First-principles data

PBEsol run on tetragonal LaFe2Ge2 [I4/mmm] finished: atomic volume = 16.7 Å³/atom
MACE-MPA-0 (machine-learned potential) run on trigonal InSc2AlN4 [P3m1] finished: atomic volume = 13.9 Å³/atom
GFN1-xTB (tight binding) run on Si3C5 [P-43m], -1.5% biaxial strain in the (001) plane finished: atomic volume = 9.5 Å³/atom
PBEsol run on trigonal CO2 [P3121] finished: atomic volume = 7.2 Å³/atom; vs experiment: CO2 (Pa-3): volume 14.82 Å³/atom (150 K, diffraction)
vdW-DF run on tetragonal SrTiO3 finished: atomic volume = 12.6 Å³/atom; vs experiment: volume 11.84 Å³/atom (diffraction)
PBE run on β-Si3N4, initial structure: P63 finished: atomic volume = 10.6 Å³/atom; vs experiment: volume 10.40 Å³/atom (295 K, diffraction)
RPBE run on tetragonal InLiO [P4/mmm] finished: atomic volume = 14.4 Å³/atom
PBEsol run on zinc-blende CdSe [F-43m], under 2 GPa pressure finished: atomic volume = 27.3 Å³/atom; vs experiment: CdSe (P63mc) at ambient pressure: volume 28.05 Å³/atom (diffraction)
PBEsol run on monoclinic Na2TaNbO6 [Pm] finished: atomic volume = 12.3 Å³/atom
PBEsol run on cubic K2AgMnF6 [Fm-3m] finished: atomic volume = 15.3 Å³/atom
rSCAN run on CaGeCO [P3m1] finished: atomic volume = 17.1 Å³/atom
PBE run on orthorhombic Ba2OBr2 [Cmmm] finished: atomic volume = 32.0 Å³/atom